First-principles data

When BaZrO3 (barium zirconium oxide) (Imma) is calculated with PET-MAD-S 1.6+D3(BJ) (machine-learned potential), the volume is 14.7 Å³ per atom. As measured, BaZrO3 (Pm-3m) has a volume of 14.73 Å³/atom (diffraction). When intermetallic Zr2MoAu (P4/mmm) is calculated with mBEEF, the volume is 18.9 Å³ per atom. When barium zinc aluminum germanide (BaZn2AlGe) (Imm2) is calculated with vdW-DF-C09 (remark: doubtful: it includes the strain energy of another functional's geometry), the formation energy is -0.39 eV per atom. We ran PBEsol on In4NP2As (R3m) (P = 4 GPa) and found that its computed band gap is 0.00 eV. When Ta4CuNi2 (Cmmm) is calculated with WC, the density of states within about 0.2 eV of the Fermi level is 0.968 states/eV per atom. We ran LDA on potassium ruthenium oxide (KRuO3) (P21/m) (remark: doubtful: it includes the strain energy of another functional's geometry) and found that its formation energy is -1.50 eV per atom. When cesium niobium iodide (CsNbI6) (R-3m) is calculated with r2SCAN, the density is 4.087 g/cm³, the mean distance to the nearest neighbour is 2.983 Å, the lattice constant a is 8.000 Å, the lattice constant c is 21.71 Å and the mean distance from the I site to its first shell of neighbours is 2.769 Å. We ran HSE06+D3(BJ) on ordered HgTeSe1.5S0.5 (Cm) (+0.75% isotropic strain within the (001) plane) and found that its computed smallest direct gap is 1.077 eV, its energy relative to the unstrained cell is 1.050 meV/atom and its mean in-plane stress, positive in tension is 0.874 GPa.